First-principles data

| formula | symmetry | case | functional | remark | result | measured |
|---|---|---|---|---|---|---|
| Al2CrGa | I4/mmm, No. 139 | Ti at the Cr position, 1 in every 8 substituted | HSE06 hybrid DFT | - | density of states N(E) averaged over approximately E_F ± 0.4 eV 0.260 states/eV per atom; spin polarization near the Fermi level -14.37 %; max. atomic spin moment m_s 3.472 μB | - |
| C4CrHf2Ti | C2/m, No. 12 | - | MACE-MPA-0 (machine-learned potential) | without LO-TO splitting | highest-frequency Γ mode without LO–TO splitting 685 cm^-1 | - |
| GaTaO4 | C2/m | (001) surface, 6.4 Å film | SOGGA | - | surface formation energy 0.53 J/m2 | - |
| V3Au2 | I4/mmm | (110) surface, 4.3 Å film | HSE06 hybrid DFT | - | vacuum work function 4.41 eV | - |
| Al5Co2Ni2Pt | P4mm, No. 99 | neutral antisite Pt on the Al sublattice (next to 5 Al, 4 Ni and 4 Pt), 40-atom simulation cell, with respect to the elemental phases | HSE06 hybrid DFT | doubtful: it includes the strain energy of another functional's geometry | formation enthalpy 0.68 eV | - |
| Sn2V (0001) surface | P6222, No. 180 | 7.3 Å slab | PBEsol+DMFT | - | largest paramagnetic-state d-shell local moment at long times 2.937 μB; largest instantaneous d-electron local moment 3.269 μB | - |
| Br3FeTl (001) surface | Pnma, No. 62 | 15.1 Å slab | optPBE-vdW | - | calculated band gap 0.26 eV | - |
| MgPbSe2 | R3m, No. 160 | Bi at the Mg position, 1 in every 7 substituted | DFT (PBEsol) | - | substitution energy E_sub 2.25 eV | - |
| B4Y (101) surface | P4/mbm, No. 127 | 3.5 Å slab | HSE12s | - | density of states N(E) averaged over approximately E_F ± 0.2 eV 0.328 states/eV per atom | - |
| CdMgSeTe | R3m, No. 160 | Zn at the Cd position, doped with 6.25% zinc | DFT (PBEsol) | - | calculated largest spacing between adjacent energy levels near the Fermi level 0.987 eV; calculated electronic gap between occupied and empty levels 0.987 eV | - |
| PdNiGe | P4/nmm | Au substituting for Pd, 25% Au | vdW-DF-cx | - | density of states N(E) averaged over approximately E_F ± 0.4 eV 0.397 states/eV per atom | - |
| RaHfS3 | Amm2 | - | DFT (PBEsol) | - | cell length a 4.971 Å; b-axis length 7.030 Å; c 7.030 Å | - |
| BeS2Zn | Cm, No. 8 | - | PET-OMat-S (machine-learned potential) | - | B_0 79 GPa | - |
| Al5As8Ga2In | Cm, No. 8 | - | r2SCAN meta-GGA | - | cell length a 26.54 Å; b-axis length 4.050 Å; c 7.023 Å | - |
| AlNbO6Pb2 | Fm-3m, No. 225 | Sn at the Pb position, 1 in every 8 substituted | HSE06 hybrid DFT | - | cell length a 7.848 Å; mean distance between the dopant and its 12 nearest neighbours 2.797 Å; ΔV_atom/V_atom 0.724 % | - |
| BrHSSr (11-20) surface | P63mc, No. 186 | 4.7 Å slab | rev-vdW-DF2 | doubtful: it includes the strain energy of another functional's geometry | surface formation energy 0.34 J/m2 | - |
| Sc2CuAuGa2 | Pmc21 | - | AM05 | doubtful: it includes the strain energy of another functional's geometry | E_mix (ref. ScCuGa and ScAuGa, both Pnma) 2.28 meV atom⁻¹ | - |
| MgSeTe7Zn7 | Pmm2, No. 25 | - | DFT (PBEsol) | doubtful | average ε_∞ 8.413; directionally averaged long-wavelength refractive index 2.901 | - |
| FeTi2 | I4/mmm, No. 139 | - | rMS-RPBEl | doubtful: it includes the strain energy of another functional's geometry | formation enthalpy -0.23 eV/atom | - |
| Na2CdSiSe2S2 | C2 | - | HSEsol | - | hole effective mass (harmonic mean over directions) 0.760 m₀; E_mix (ref. Na2CdSiSe4 and Na2CdSiS4, both I-42m) 2.359 meV atom⁻¹ | - |
| Ti2O3 | Immm | Zr substituting for Ti, 7.14% Zr | GFN1-xTB (tight binding) | - | density of states N(E) averaged over approximately E_F ± 0.4 eV 1.355 states/eV per atom | - |
| SnTi2 | P63/mmc, No. 194 | Lu at the Ti position (11-fold site), 1 in every 24 substituted | HISS | doubtful: the cell isn't fully relaxed | density of states N(E) averaged over approximately E_F ± 0.4 eV 0.382 states/eV per atom | - |
| BiNaO6Ti2 | P4mm, No. 99 | Sn at the Bi position, 1 in every 4 substituted | HSE06 hybrid DFT | - | calculated largest spacing between adjacent energy levels near the Fermi level 1.558 eV; calculated electronic gap between occupied and empty levels 1.380 eV; total spin magnetic moment of the cell 1 μB; max. atomic spin moment m_s 0.204 μB | undoped Bi0.5Na0.5TiO3 (rhombohedral perovskite, R3c): band gap = 3.3 eV |
| AgCuIn4 | Cccm, No. 66 | Li at the Cu position, 1 in every 6 substituted | r²SCAN+rVV10 | - | substitution energy E_sub -0.52 eV | - |
| ordered Mo0.5W0.5O3 | P4mm, No. 99 | vanadium at the W position, 1 in every 4 substituted | LAK | - | calculated largest spacing between adjacent energy levels near the Fermi level 0.653 eV; calculated electronic gap between occupied and empty levels 0.000 eV | - |
| cristobalite-type GeO2 (001) surface | P41212, No. 92 | 7.2 Å slab | HSE06 hybrid DFT | - | electron affinity 5.19 eV | - |
| As3Ga2In6N5 | P3m1, No. 156 | neutral O interstitial defect, 48-atom simulation cell, with respect to the elemental phases | r²SCAN+D3(BJ) | doubtful: it includes the strain energy of another functional's geometry | formation enthalpy -2.39 eV | - |
| CaGaGeRh2 (100) surface | I4mm, No. 107 | 10.4 Å slab | r²SCAN+SOC | - | density of states N(E) averaged over approximately E_F ± 0.2 eV 0.543 states/eV per atom | - |
| Hf6Sn2Ge | P-62m | - | DFT (PBEsol) | - | density of states N(E) averaged over approximately E_F ± 0.2 eV 0.349 states/eV per atom; polycrystalline shear modulus in the Voigt-Reuss-Hill approximation 68.39 GPa; VRH Young's modulus 174.6 GPa; elastic constant C11 227.3 GPa; elastic constant C12 85.66 GPa; elastic constant C13 95.84 GPa | - |
| Ag2BeSiTe4 | I-4, No. 82 | Sn at the Si position, 1 in every 4 substituted | DFT (PBEsol) | - | substitution energy E_sub -0.18 eV | - |
| InAl2NAs2 | P3m1 | (11-20) surface, 7.7 Å film | N12-SX | - | calculated band gap 1.72 eV | - |
| Mg6SSe5 (010) surface | C2/m, No. 12 | 11.5 Å slab | HSEsol | - | electron affinity 3.51 eV | - |